matlockite PbFCl was studied in PET-OMat-S (machine-learned potential), where its cell volume per atom equals 21.1 Å³/atom. As measured, it has a volume of 20.32 Å³/atom (diffraction).
Sr₃Nb₂TiO₉ in P3̄m1 (uniaxial strain ∥ [0001]: +1.5%) was studied in PBEsol, where its cell volume per atom equals 12.7 Å³/atom.